Calculated properties

When iron aluminum oxide (FeAl3O6) (R3, #146) (temperature: 300) is calculated with Boltzmann equation in the hybrid HSE06 (remark: without scattering by spins), the average lattice thermal conductivity at room temperature (HSE06) is 18.0 W m⁻¹ K⁻¹, the HSE06 Boltzmann-transport lattice thermal conductivity κ_l along the poorest-conducting direction at room temperature is 17.83 W m⁻¹ K⁻¹ and the max/min LTC anisotropy at room temperature (DFT-HSE06 + BTE) is 1.02.
When ordered In0.2Ga0.8N (I-4, #82) (temperature: 300) is calculated with Boltzmann equation in the hybrid HSE06, the average lattice thermal conductivity at room temperature (HSE06) is 83.7 W m⁻¹ K⁻¹, the HSE06 Boltzmann-transport lattice thermal conductivity κ_l along the poorest-conducting direction at room temperature is 82.11 W m⁻¹ K⁻¹, the max/min LTC anisotropy at room temperature (DFT-HSE06 + BTE) is 1.03, the average phonon broadening relative to mode frequency at room temperature from the BTE with the HSE06 hybrid functional is 0.22 % and the relative coherence contribution to the lattice thermal conductivity at room temperature (BTE, HSE06) is 0.13 %. Experiment gives In0.2Ga0.8N (alloy, P63mc) a thermal conductivity of 4.7 W/(m K) (film, doped, 125 nm, along c, 295 K, time-domain thermoreflectance).
When Be5Si2N6 (Pmma, #51) (temperature: 300) is calculated with Boltzmann equation in the hybrid HSE06, the average lattice thermal conductivity at room temperature (HSE06) is 86.7 W m⁻¹ K⁻¹, the HSE06 Boltzmann-transport lattice thermal conductivity κ_l along the poorest-conducting direction at room temperature is 62.32 W m⁻¹ K⁻¹, the max/min LTC anisotropy at room temperature (DFT-HSE06 + BTE) is 2.03, the average phonon broadening relative to mode frequency at room temperature from the BTE with the HSE06 hybrid functional is 0.38 % and the relative coherence contribution to the lattice thermal conductivity at room temperature (BTE, HSE06) is 0.89 %.
When AlTi2AsO8 (I-42d, #122) (temperature: 300) is calculated with Boltzmann equation in the hybrid HSE06, the average lattice thermal conductivity at room temperature (HSE06) is 18.5 W m⁻¹ K⁻¹, the HSE06 Boltzmann-transport lattice thermal conductivity κ_l along the poorest-conducting direction at room temperature is 17.15 W m⁻¹ K⁻¹, the max/min LTC anisotropy at room temperature (DFT-HSE06 + BTE) is 1.12 and the average phonon broadening relative to mode frequency at room temperature from the BTE with the HSE06 hybrid functional is 1.33 %.
When Ni(BrO3)2 (P21) (temperature: 300) is calculated with Boltzmann equation in the hybrid HSE06 (remark: without scattering by spins), the average lattice thermal conductivity at room temperature (HSE06) is 0.96 W m⁻¹ K⁻¹, the HSE06 Boltzmann-transport lattice thermal conductivity κ_l along the poorest-conducting direction at room temperature is 0.58 W m⁻¹ K⁻¹ and the max/min LTC anisotropy at room temperature (DFT-HSE06 + BTE) is 2.07.
We ran Boltzmann equation in the hybrid HSE06 on orthorhombic zinc germanium dinitride (Pna21, #33) (temperature: 300) and found that its average lattice thermal conductivity at room temperature (HSE06) is 64.8 W m⁻¹ K⁻¹, its HSE06 Boltzmann-transport lattice thermal conductivity κ_l along the poorest-conducting direction at room temperature is 62.67 W m⁻¹ K⁻¹, its max/min LTC anisotropy at room temperature (DFT-HSE06 + BTE) is 1.09, its average phonon broadening relative to mode frequency at room temperature from the BTE with the HSE06 hybrid functional is 0.71 % and its relative coherence contribution to the lattice thermal conductivity at room temperature (BTE, HSE06) is 0.34 %.
We ran Boltzmann equation in the hybrid HSE06 on Ni6SiO8 (Fm-3m, #225) (temperature: 300) (remark: without scattering by spins) and found that its average lattice thermal conductivity at room temperature (HSE06) is 15.3 W m⁻¹ K⁻¹, its HSE06 Boltzmann-transport lattice thermal conductivity κ_l along the poorest-conducting direction at room temperature is 15.31 W m⁻¹ K⁻¹ and its max/min LTC anisotropy at room temperature (DFT-HSE06 + BTE) is 1.00.
We ran Boltzmann equation in the hybrid HSE06 on copper rhodium oxide (CuRhO2) (P63/mmc, #194) (temperature: 300) and found that its average lattice thermal conductivity at room temperature (HSE06) is 118.5 W m⁻¹ K⁻¹, its HSE06 Boltzmann-transport lattice thermal conductivity κ_l along the poorest-conducting direction at room temperature is 114.18 W m⁻¹ K⁻¹, its max/min LTC anisotropy at room temperature (DFT-HSE06 + BTE) is 1.06, its average phonon broadening relative to mode frequency at room temperature from the BTE with the HSE06 hybrid functional is 0.30 % and its relative coherence contribution to the lattice thermal conductivity at room temperature (BTE, HSE06) is 0.00 %.
We ran Boltzmann equation in the hybrid HSE06 on RuAl3 intermetallic (P42/mnm, #136) (temperature: 300) and found that its average lattice thermal conductivity at room temperature (HSE06) is 8.9 W m⁻¹ K⁻¹, its HSE06 Boltzmann-transport lattice thermal conductivity κ_l along the poorest-conducting direction at room temperature is 7.51 W m⁻¹ K⁻¹, its max/min LTC anisotropy at room temperature (DFT-HSE06 + BTE) is 1.29, its average phonon broadening relative to mode frequency at room temperature from the BTE with the HSE06 hybrid functional is 1.19 % and its relative coherence contribution to the lattice thermal conductivity at room temperature (BTE, HSE06) is 3.10 %.
When 3C-carborundum (temperature: 300) is calculated with Boltzmann equation in the hybrid HSE06, the average lattice thermal conductivity at room temperature (HSE06) is 517.8 W m⁻¹ K⁻¹, the HSE06 Boltzmann-transport lattice thermal conductivity κ_l along the poorest-conducting direction at room temperature is 517.82 W m⁻¹ K⁻¹, the max/min LTC anisotropy at room temperature (DFT-HSE06 + BTE) is 1.00, the average phonon broadening relative to mode frequency at room temperature from the BTE with the HSE06 hybrid functional is 0.12 % and the relative coherence contribution to the lattice thermal conductivity at room temperature (BTE, HSE06) is 0.58 %. As measured, it has a thermal conductivity of 4.9 W/(cm K) (β).
When NdCr(BO3)2 (R-3) (temperature: 300) is calculated with Boltzmann equation in the hybrid HSE06 (remark: without scattering by spins), the average lattice thermal conductivity at room temperature (HSE06) is 6.1 W m⁻¹ K⁻¹, the HSE06 Boltzmann-transport lattice thermal conductivity κ_l along the poorest-conducting direction at room temperature is 5.06 W m⁻¹ K⁻¹ and the max/min LTC anisotropy at room temperature (DFT-HSE06 + BTE) is 1.30.
We ran Boltzmann equation in the hybrid HSE06 on CaSiTeO6 (P312, #149) (temperature: 300) and found that its average lattice thermal conductivity at room temperature (HSE06) is 13.7 W m⁻¹ K⁻¹, its HSE06 Boltzmann-transport lattice thermal conductivity κ_l along the poorest-conducting direction at room temperature is 5.85 W m⁻¹ K⁻¹, its max/min LTC anisotropy at room temperature (DFT-HSE06 + BTE) is 3.03, its average phonon broadening relative to mode frequency at room temperature from the BTE with the HSE06 hybrid functional is 0.90 % and its relative coherence contribution to the lattice thermal conductivity at room temperature (BTE, HSE06) is 1.00 %.
We ran Boltzmann equation in the hybrid HSE06 on radium hafnium oxide (RaHfO3) (Pm-3m, #221) (temperature: 300) and found that its average lattice thermal conductivity at room temperature (HSE06) is 12.4 W m⁻¹ K⁻¹, its HSE06 Boltzmann-transport lattice thermal conductivity κ_l along the poorest-conducting direction at room temperature is 12.42 W m⁻¹ K⁻¹, its max/min LTC anisotropy at room temperature (DFT-HSE06 + BTE) is 1.00, its average phonon broadening relative to mode frequency at room temperature from the BTE with the HSE06 hybrid functional is 1.48 % and its relative coherence contribution to the lattice thermal conductivity at room temperature (BTE, HSE06) is 2.11 %.
When ZnMnS2 (P-4m2) (temperature: 300) is calculated with Boltzmann equation in the hybrid HSE06 (remark: without scattering by spins), the average lattice thermal conductivity at room temperature (HSE06) is 24.3 W m⁻¹ K⁻¹, the HSE06 Boltzmann-transport lattice thermal conductivity κ_l along the poorest-conducting direction at room temperature is 23.85 W m⁻¹ K⁻¹ and the max/min LTC anisotropy at room temperature (DFT-HSE06 + BTE) is 1.03.
When GaSi2P (R3m) (temperature: 300) is calculated with Boltzmann equation in the hybrid HSE06, the average lattice thermal conductivity at room temperature (HSE06) is 66.2 W m⁻¹ K⁻¹, the HSE06 Boltzmann-transport lattice thermal conductivity κ_l along the poorest-conducting direction at room temperature is 58.21 W m⁻¹ K⁻¹, the max/min LTC anisotropy at room temperature (DFT-HSE06 + BTE) is 1.20, the average phonon broadening relative to mode frequency at room temperature from the BTE with the HSE06 hybrid functional is 0.47 % and the relative coherence contribution to the lattice thermal conductivity at room temperature (BTE, HSE06) is 0.20 %.
We ran Boltzmann equation in the hybrid HSE06 on NiPd2O3 (Cccm) (temperature: 300) (remark: without scattering by spins) and found that its average lattice thermal conductivity at room temperature (HSE06) is 42.5 W m⁻¹ K⁻¹, its HSE06 Boltzmann-transport lattice thermal conductivity κ_l along the poorest-conducting direction at room temperature is 36.12 W m⁻¹ K⁻¹ and its max/min LTC anisotropy at room temperature (DFT-HSE06 + BTE) is 1.27.
We ran Boltzmann equation in the hybrid HSE06 on ordered Ge0.5Si0.5 (R-3m, #166) (temperature: 300) and found that its average lattice thermal conductivity at room temperature (HSE06) is 91.1 W m⁻¹ K⁻¹, its HSE06 Boltzmann-transport lattice thermal conductivity κ_l along the poorest-conducting direction at room temperature is 83.68 W m⁻¹ K⁻¹, its max/min LTC anisotropy at room temperature (DFT-HSE06 + BTE) is 1.13, its average phonon broadening relative to mode frequency at room temperature from the BTE with the HSE06 hybrid functional is 0.33 % and its relative coherence contribution to the lattice thermal conductivity at room temperature (BTE, HSE06) is 0.13 %.
We ran Boltzmann equation in the hybrid HSE06 on LiSr4CeCd4As7 (R3m, #160) (temperature: 300) and found that its average lattice thermal conductivity at room temperature (HSE06) is 2.3 W m⁻¹ K⁻¹, its HSE06 Boltzmann-transport lattice thermal conductivity κ_l along the poorest-conducting direction at room temperature is 1.36 W m⁻¹ K⁻¹, its max/min LTC anisotropy at room temperature (DFT-HSE06 + BTE) is 2.03, its average phonon broadening relative to mode frequency at room temperature from the BTE with the HSE06 hybrid functional is 2.24 % and its relative coherence contribution to the lattice thermal conductivity at room temperature (BTE, HSE06) is 6.80 %.
When NbSbO5 (P-1) (temperature: 300) is calculated with Boltzmann equation in the hybrid HSE06, the average lattice thermal conductivity at room temperature (HSE06) is 14.4 W m⁻¹ K⁻¹, the HSE06 Boltzmann-transport lattice thermal conductivity κ_l along the poorest-conducting direction at room temperature is 11.12 W m⁻¹ K⁻¹, the max/min LTC anisotropy at room temperature (DFT-HSE06 + BTE) is 1.65, the average phonon broadening relative to mode frequency at room temperature from the BTE with the HSE06 hybrid functional is 1.10 % and the relative coherence contribution to the lattice thermal conductivity at room temperature (BTE, HSE06) is 2.00 %.
When zinc beryllium telluride (ZnBeTe2) (P-4m2, #115) (temperature: 300) is calculated with Boltzmann equation in the hybrid HSE06, the average lattice thermal conductivity at room temperature (HSE06) is 15.2 W m⁻¹ K⁻¹, the HSE06 Boltzmann-transport lattice thermal conductivity κ_l along the poorest-conducting direction at room temperature is 10.50 W m⁻¹ K⁻¹, the max/min LTC anisotropy at room temperature (DFT-HSE06 + BTE) is 1.67, the average phonon broadening relative to mode frequency at room temperature from the BTE with the HSE06 hybrid functional is 0.67 % and the relative coherence contribution to the lattice thermal conductivity at room temperature (BTE, HSE06) is 0.81 %.
We ran Boltzmann equation in the hybrid HSE06 on gallium mononitride (GaN) (P42/mnm, #136) (temperature: 300) and found that its average lattice thermal conductivity at room temperature (HSE06) is 156.3 W m⁻¹ K⁻¹, its HSE06 Boltzmann-transport lattice thermal conductivity κ_l along the poorest-conducting direction at room temperature is 140.07 W m⁻¹ K⁻¹, its max/min LTC anisotropy at room temperature (DFT-HSE06 + BTE) is 1.35, its average phonon broadening relative to mode frequency at room temperature from the BTE with the HSE06 hybrid functional is 0.54 % and its relative coherence contribution to the lattice thermal conductivity at room temperature (BTE, HSE06) is 0.10 %. As measured, GaN (wurtzite, P63mc) has a thermal conductivity of 2.3 W/(cm K).
We ran Boltzmann equation in the hybrid HSE06 on Pt2GeO6 (Pnnm, #58) (temperature: 300) and found that its average lattice thermal conductivity at room temperature (HSE06) is 35.5 W m⁻¹ K⁻¹, its HSE06 Boltzmann-transport lattice thermal conductivity κ_l along the poorest-conducting direction at room temperature is 29.82 W m⁻¹ K⁻¹, its max/min LTC anisotropy at room temperature (DFT-HSE06 + BTE) is 1.57, its average phonon broadening relative to mode frequency at room temperature from the BTE with the HSE06 hybrid functional is 0.59 % and its relative coherence contribution to the lattice thermal conductivity at room temperature (BTE, HSE06) is 1.07 %.
We ran Boltzmann equation in the hybrid HSE06 on Li2NiGeO4 (C2/m, #12) (temperature: 300) (remark: without scattering by spins) and found that its average lattice thermal conductivity at room temperature (HSE06) is 11.4 W m⁻¹ K⁻¹, its HSE06 Boltzmann-transport lattice thermal conductivity κ_l along the poorest-conducting direction at room temperature is 5.93 W m⁻¹ K⁻¹ and its max/min LTC anisotropy at room temperature (DFT-HSE06 + BTE) is 2.62.
We ran Boltzmann equation in the hybrid HSE06 on lanthanum neodymium aluminum oxide (LaNdAl2O6) (R32, #155) (temperature: 300) and found that its average lattice thermal conductivity at room temperature (HSE06) is 6.6 W m⁻¹ K⁻¹, its HSE06 Boltzmann-transport lattice thermal conductivity κ_l along the poorest-conducting direction at room temperature is 5.69 W m⁻¹ K⁻¹, its max/min LTC anisotropy at room temperature (DFT-HSE06 + BTE) is 1.46, its average phonon broadening relative to mode frequency at room temperature from the BTE with the HSE06 hybrid functional is 2.50 % and its relative coherence contribution to the lattice thermal conductivity at room temperature (BTE, HSE06) is 11.00 %.
We ran Boltzmann equation in the hybrid HSE06 on SrTh4V6O24 (C2) (temperature: 300) and found that its average lattice thermal conductivity at room temperature (HSE06) is 2.24 W m⁻¹ K⁻¹, its HSE06 Boltzmann-transport lattice thermal conductivity κ_l along the poorest-conducting direction at room temperature is 1.90 W m⁻¹ K⁻¹, its max/min LTC anisotropy at room temperature (DFT-HSE06 + BTE) is 1.48, its mean phonon Γ/ω (HSE06, 300 K) is 2.4 % and its relative coherence contribution to the lattice thermal conductivity at room temperature (BTE, HSE06) is 23.10 %.
We ran Boltzmann equation in the hybrid HSE06 on AlSi2C2N (R3m, #160) (temperature: 300) and found that its average lattice thermal conductivity at room temperature (HSE06) is 299.1 W m⁻¹ K⁻¹, its HSE06 Boltzmann-transport lattice thermal conductivity κ_l along the poorest-conducting direction at room temperature is 228.28 W m⁻¹ K⁻¹, its max/min LTC anisotropy at room temperature (DFT-HSE06 + BTE) is 1.47, its average phonon broadening relative to mode frequency at room temperature from the BTE with the HSE06 hybrid functional is 0.16 % and its relative coherence contribution to the lattice thermal conductivity at room temperature (BTE, HSE06) is 0.04 %.
When TlNi3ScHf3Te8 (Cm) (temperature: 300) is calculated with Boltzmann equation in the hybrid HSE06, the average lattice thermal conductivity at room temperature (HSE06) is 0.68 W m⁻¹ K⁻¹, the HSE06 Boltzmann-transport lattice thermal conductivity κ_l along the poorest-conducting direction at room temperature is 0.09 W m⁻¹ K⁻¹, the max/min LTC anisotropy at room temperature (DFT-HSE06 + BTE) is 11.40, the average phonon broadening relative to mode frequency at room temperature from the BTE with the HSE06 hybrid functional is 2.35 % and the relative coherence contribution to the lattice thermal conductivity at room temperature (BTE, HSE06) is 14.41 %.
When YWN3 (Pnma) (temperature: 300) is calculated with Boltzmann equation in the hybrid HSE06, the average lattice thermal conductivity at room temperature (HSE06) is 6.85 W m⁻¹ K⁻¹, the HSE06 Boltzmann-transport lattice thermal conductivity κ_l along the poorest-conducting direction at room temperature is 4.29 W m⁻¹ K⁻¹, the max/min LTC anisotropy at room temperature (DFT-HSE06 + BTE) is 2.52, the mean phonon Γ/ω (HSE06, 300 K) is 1.9 % and the relative coherence contribution to the lattice thermal conductivity at room temperature (BTE, HSE06) is 4.14 %.
When cesium iron ruthenium oxide (Cs4FeRuO6) (C2, #5) (temperature: 300) is calculated with Boltzmann equation in the hybrid HSE06 (remark: without scattering by spins), the average lattice thermal conductivity at room temperature (HSE06) is 0.60 W m⁻¹ K⁻¹, the HSE06 Boltzmann-transport lattice thermal conductivity κ_l along the poorest-conducting direction at room temperature is 0.41 W m⁻¹ K⁻¹ and the max/min LTC anisotropy at room temperature (DFT-HSE06 + BTE) is 2.24.
We ran Boltzmann equation in the hybrid HSE06 on FePt2SbO8 (Immm) (temperature: 300) (remark: without scattering by spins) and found that its average lattice thermal conductivity at room temperature (HSE06) is 45.2 W m⁻¹ K⁻¹, its HSE06 Boltzmann-transport lattice thermal conductivity κ_l along the poorest-conducting direction at room temperature is 31.41 W m⁻¹ K⁻¹ and its max/min LTC anisotropy at room temperature (DFT-HSE06 + BTE) is 2.05.
We ran Boltzmann equation in the hybrid HSE06 on K4Ca(CN2)3 (R-3m, #166) (temperature: 300) and found that its average lattice thermal conductivity at room temperature (HSE06) is 1.17 W m⁻¹ K⁻¹, its HSE06 Boltzmann-transport lattice thermal conductivity κ_l along the poorest-conducting direction at room temperature is 1.16 W m⁻¹ K⁻¹, its max/min LTC anisotropy at room temperature (DFT-HSE06 + BTE) is 1.00, its average phonon broadening relative to mode frequency at room temperature from the BTE with the HSE06 hybrid functional is 7.34 % and its relative coherence contribution to the lattice thermal conductivity at room temperature (BTE, HSE06) is 33.67 %.
When BAs (P63mc) (temperature: 300) is calculated with Boltzmann equation in the hybrid HSE06, the average lattice thermal conductivity at room temperature (HSE06) is 1032.60 W m⁻¹ K⁻¹, the HSE06 Boltzmann-transport lattice thermal conductivity κ_l along the poorest-conducting direction at room temperature is 694.85 W m⁻¹ K⁻¹, the max/min LTC anisotropy at room temperature (DFT-HSE06 + BTE) is 1.73, the average phonon broadening relative to mode frequency at room temperature from the BTE with the HSE06 hybrid functional is 0.02 % and the relative coherence contribution to the lattice thermal conductivity at room temperature (BTE, HSE06) is 0.01 %. Measurements on BAs (cubic, F-43m) find a thermal conductivity of 1300 W/(m K).